{"formula": "MgCdSn2O4", "sg": "Pm", "xc": "rev-vdW-DF2", "electron effective mass m* [m0]": 0.46}
{"formula": "YTaO4", "sg": "P-4m2", "xc": "GGA-PBE", "remark": "doubtful", "electron effective mass m* [m0]": 0.71}
{"formula": "tetragonal BaTe2", "sg": "I4/mcm, #140", "case": "biaxially strained by +2% in the (001) plane", "xc": "r²SCAN", "electron effective mass m* [m0]": 0.38}
{"formula": "tetragonal BaSrZr2O6", "sg": "P4/mmm, #123", "xc": "GGA-PBE", "electron effective mass m* [m0]": 0.51}
{"formula": "monoclinic HgZnGa4S8", "sg": "C2, #5", "xc": "revPBE", "electron effective mass m* [m0]": 0.22}
{"formula": "orthorhombic ZrSi2O6", "sg": "C222, #21", "case": "biaxially strained by -2.4% in the (001) plane", "xc": "LDA", "electron effective mass m* [m0]": 0.58}
{"formula": "trigonal InGa7Se8", "sg": "P3m1, #156", "case": "[1-100]–[0001] shear strain: +2.4%", "xc": "r2SCAN+rVV10", "electron effective mass m* [m0]": 0.14}
{"formula": "WMo2O6", "sg": "P3m1", "xc": "rev-vdW-DF2", "electron effective mass m* [m0]": 0.65}
{"formula": "orthorhombic ScInN2", "sg": "Pmn2_1, #31", "xc": "r²SCAN", "electron effective mass m* [m0]": 0.35}
{"formula": "hexagonal WMoS2Se2", "sg": "P-6m2, #187", "xc": "LDA", "electron effective mass m* [m0]": 0.48}
{"formula": "YbZnS2", "sg": "R-3m", "case": "at 6 GPa", "xc": "GGA-PBE", "electron effective mass m* [m0]": 0.32}
{"formula": "hexagonal Zn2InGaO5", "sg": "P6_3/mmc, #194", "xc": "GLLB-SC", "electron effective mass m* [m0]": 0.26, "observed": "electron mass = 0.2 m_e (Seebeck coefficient against carrier density)"}
{"formula": "trigonal W4SSe7", "sg": "P3m1, #156", "case": "-2% uniaxial deformation along [11-20]", "xc": "LDA", "remark": "doubtful", "electron effective mass m* [m0]": 0.46}
{"formula": "trigonal HfSnS4", "sg": "P3m1, #156", "case": "[1-100]–[11-20] shear strain: +0.75%", "xc": "GLLB-SC", "remark": "doubtful", "electron effective mass m* [m0]": 0.59}
{"formula": "tetragonal InAl2P2As", "sg": "I-4m2, #119", "xc": "GGA-PBEsol", "remark": "doubtful", "electron effective mass m* [m0]": 0.33}
{"formula": "zinc blende AlP", "case": "[110]–[001] shear strain: +0.75%", "xc": "r²SCAN", "remark": "doubtful", "electron effective mass m* [m0]": 0.32}
{"formula": "In4TeSeS2", "case": "2D form, uniaxially strained in-plane by +2%, normal to a shortest lattice vector", "xc": "r²SCAN", "electron effective mass m* [m0]": 0.22}
{"formula": "KInS2", "sg": "R-3m", "case": "+0.75% biaxial strain in the (0001) plane", "xc": "GGA-PBEsol", "electron effective mass m* [m0]": 0.21}
{"formula": "PbSc2HfO6", "sg": "P4/mmm", "xc": "mBJ", "electron effective mass m* [m0]": 0.47}
{"formula": "orthorhombic HfTi3O8", "sg": "Pmmm, #47", "xc": "r²SCAN", "remark": "doubtful", "electron effective mass m* [m0]": 1.00}
{"formula": "Cs2LiVO4", "sg": "Cmc21", "xc": "GGA-PBE", "remark": "doubtful", "electron effective mass m* [m0]": 4.15}
{"formula": "monoclinic GeSiO4", "sg": "P2_1, #4", "case": "+1.6% uniaxial deformation along [001]", "xc": "mBJ", "electron effective mass m* [m0]": 0.74}
{"formula": "rhombohedral Cd5Zn2SSe6", "sg": "R3m, #160", "case": "biaxially strained by +3% in the (10-10) plane", "xc": "GGA-PBE", "electron effective mass m* [m0]": 0.08}
{"formula": "monoclinic Al4Te2SeS", "sg": "Pm, #6", "xc": "LDA", "electron effective mass m* [m0]": 0.58}
{"formula": "monoclinic CdZn5S3Se3", "sg": "Cm, #8", "case": "biaxially strained by -1.5% in the (001) plane", "xc": "GGA-PBE", "electron effective mass m* [m0]": 0.13}
{"formula": "tetragonal HfZrS4", "sg": "P4/nbm, #125", "xc": "GGA-PBE", "electron effective mass m* [m0]": 0.57}
{"formula": "monoclinic LiGaSiO4", "sg": "C2/m, #12", "xc": "r²SCAN", "electron effective mass m* [m0]": 0.42}
{"formula": "CsKTeCl6", "sg": "F-43m", "case": "+4.5% biaxial strain in the (111) plane, other dimensions held", "xc": "vdW-DF-C09", "electron effective mass m* [m0]": 0.59}
{"formula": "trigonal Al3P2As", "sg": "P3m1, #156", "case": "biaxially strained by +2.4% in the (0001) plane", "xc": "GGA-PBE", "electron effective mass m* [m0]": 0.34}
{"formula": "SnSi3O8", "sg": "Cmmm", "xc": "LDA", "electron effective mass m* [m0]": 0.38}
{"formula": "orthorhombic Pb2YTaF12", "sg": "C222, #21", "xc": "LDA", "electron effective mass m* [m0]": 3.48}
{"formula": "tetragonal RbInS2", "sg": "I-42d, #122", "case": "external pressure of 1.5 GPa", "xc": "GGA-PBEsol", "electron effective mass m* [m0]": 0.30}